TaAs [I41md]
functional: GGA-PBE
remark: without LO-TO splitting
highest zone-center phonon: 251 cm⁻¹
experiment: highest zone-centre phonon = 260.9 cm⁻¹ (non-centrosymmetric body-centred tetragonal, single crystal, 300 K, polarized Raman scattering)

Ba₄HfO₆ [R-3c, rhombohedral], +0.5% [0001] uniaxial strain
functional: SevenNet-l3i5 (machine-learned potential)
volume: 19.0 Å³ per atom

cubic Laves phase LaIr₂, (001) biaxial strain, ε = -4.5%
functional: GGA-PBEsol
density of states within about 0.2 eV of the Fermi level: 0.627 states/eV per atom

BiAgO₂ [R-3m, rhombohedral]
functional: optB88-vdW
shear modulus (Hill average): 18.31 GPa
Young's modulus (Hill average): 51.23 GPa
elastic constant C11: 109.8 GPa
elastic constant C12: 52.48 GPa
elastic constant C13: 72.06 GPa